{"formula": "SnMgO2", "sg": "P4mm", "case": "at 3 GPa", "xc": "HSE06", "calculated E_g^dir [eV]": 2.586}
{"formula": "In₂GaP₃", "sg": "#44", "case": "+0.75% [100] uniaxial strain", "xc": "LDA", "a-axis length [angstrom]": 4.041, "b-axis length [angstrom]": 12.05, "c-axis length [angstrom]": 5.678, "density [g/cc]": 4.710, "⟨d_NN⟩ [angstrom]": 2.404, "shortest P–X distance (X in the first shell) [angstrom]": 2.337}
{"formula": "W₂AlN₃", "sg": "#71", "xc": "PBE", "V/N [Å³/atom]": 9.6}
{"formula": "Nb₅VN₃", "sg": "#8", "case": "under biaxial strain of -1.5% in the (001) plane", "xc": "PET-MAD-S 1.6 (machine-learned potential)", "strain energy E_s [meV/atom]": 5.241, "average of the two in-plane principal stresses (tension taken as positive) [GPa]": -4.422}
{"formula": "TiMoN", "sg": "Imma", "case": "+1% uniaxial strain along [010], other dimensions held", "xc": "PET-OMAD-S (machine-learned potential)", "strain energy E_s [meV/atom]": 1.457, "uniaxial tensile stress (negative in compression) [GPa]": 3.885}
{"formula": "HgZn₄As₃", "sg": "#123", "xc": "PBE", "D(E) averaged from about 0.2 eV below to about 0.2 eV above E_F [states/eV per atom]": 0.290}
{"formula": "NaPF₄", "sg": "#63", "case": "at the lattice parameters of NaBF₄", "xc": "PBE+D3(BJ)", "hole effective mass m_h* harmonically averaged over directions [m0]": 3.500}
{"formula": "In6Se5S", "case": "sheet, +1% uniaxial strain along a shortest lattice vector", "xc": "r2SCAN+D3(BJ)", "calculated energy gap [eV]": 1.99}
{"formula": "KTiSe2", "sg": "R3m", "xc": "PBE", "D(E) averaged from about 0.2 eV below to about 0.2 eV above E_F [states/eV per atom]": 0.450, "mean carrier speed at the Fermi energy [10⁵ m/s]": 2.005, "spin polarization ratio near the Fermi energy [%]": 48.20, "largest single-site spin moment (m_max) [μB]": 0.739}
{"formula": "ordered CdSe₀.₂₅Te₀.₇₅", "sg": "#9", "xc": "HSE06", "remark": "doubtful: it includes the strain energy of another functional's geometry", "ΔE relative to the Cm ordered structure (42% unlike pairs) [meV/atom]": -1.281}
{"formula": "PdNi", "sg": "#221", "xc": "PBEsol", "remark": "doubtful: it includes the strain energy of another functional's geometry", "formation energy from the elements [eV atom⁻¹]": 0.10}
{"formula": "zinc oxide", "case": "+0.5% [112̄0] uniaxial strain", "experimental value": "unstrained ZnO (P63mc): volume = 11.90 Å³/atom (293 K, diffraction)", "xc": "PET-MAD-S 1.6 (machine-learned potential)", "V/N [Å³/atom]": 11.8}
{"formula": "Ge₅Si", "sg": "#44", "case": "-3% [100] uniaxial strain", "xc": "PBEsol", "strain energy E_s [meV/atom]": 8.775, "uniaxial tensile stress (negative in compression) [GPa]": -4.184}
{"formula": "ordered Ge₀.₂₅Si₀.₇₅O₂", "sg": "#71", "xc": "PBE", "formation energy from the elements [eV atom⁻¹]": -2.34}
{"formula": "HfO2", "sg": "P42/nmc", "experimental value": "HfO2 (phase not stated): band gap = 5.68 eV", "xc": "PBEsol", "remark": "doubtful", "calculated energy gap [eV]": 4.44}
{"formula": "PtSTe", "sg": "#11", "xc": "PBE+D3(BJ)", "D(E) averaged from about 0.4 eV below to about 0.4 eV above E_F [states/eV per atom]": 0.293}